| Formula | Space group | Case | Functional | Remark | Atomic volume [Å³/atom] | measured |
|---|---|---|---|---|---|---|
| LaBiAl₂O₆ | #44 | - | MACE-MPA-0 (machine-learned potential) | - | 11.3 | - |
| CuSnO₂ | #99 | -3.6% isotropic strain within the (001) plane | PBE+D3(BJ) | doubtful | 15.2 | - |
| CSiO4 | P63 | - | PBEsol | - | 11.6 | - |
| CuAuClI | Pmm2 | - | PBE+D3(BJ) | - | 23.7 | - |
| tetragonal Sr₂MgWO₆ | - | - | PET-MAD-S 1.6 (machine-learned potential) | - | 12.4 | - |
| Th₂Fe₁₇ | #166 | - | PBEsol | - | 12.7 | volume = 13.95 Å³/atom (diffraction) |
| TiO₂ | #152 | - | r2SCAN | - | 19.8 | TiO2 (P42/mnm): volume = 10.41 Å³/atom (diffraction) |
| TiCoCu2 | P4mm | +1% biaxial strain in the (001) plane | EAM (force field) | doubtful: it relaxed to a cell whose proportions differ from the given one's by over 8% | 13.3 | - |
| Ta₄MnS₈ | #194 | - | CHGNet 0.3.0 (machine-learned potential) | - | 19.0 | - |
| 1T-PtSe2 | P-3m1 | - | LDA | - | 19.8 | volume = 20.18 Å³/atom (diffraction) |
| Cs₂PbGeBr₆ | #225 | - | PET-OMat-S+D3(BJ) (machine-learned potential) | - | 37.6 | - |
| ZnSnTe2 | P-6m2 | - | rev-vdW-DF2 | - | 38.0 | - |
| Ti₂CN | #166 | uniaxially strained by +0.8% along [0001] | PBEsol | - | 9.6 | - |
| LaFeZn2 | P4/mmm | - | PBEsol | not the ground state | 17.7 | - |
| Li4Cl3Br | Cmmm | -2% uniaxial strain along [100] | revPBE | - | 18.9 | - |
| PdNiCo₂Sn₄ | #164 | - | PBEsol | - | 17.3 | - |
| CaTiCo₁₀ | #191 | -4.5% isotropic strain within the (0001) plane | PBE | doubtful | 12.3 | - |
| Si | #206 | - | SCC-DFTB (tight binding) | - | 18.5 | volume = 18.26 Å³/atom (diffraction) |
| LiCaPb2 | F-43m | - | RPBE | - | 30.4 | - |
| WSi | #187 | - | PBE | - | 15.1 | - |
| YMoPt₂ | #38 | - | PBEsol | - | 17.6 | - |
| NiSn₂Sb₂ | #164 | pressurized to 2 GPa | PBE | - | 23.6 | - |
| LaScGe | #139 | - | PBEsol | - | 24.8 | - |
| Zn5Se2Te3 | R3m | -1.2% biaxial strain in the (0001) plane | MACE-MPA-0 (machine-learned potential) | - | 27.0 | - |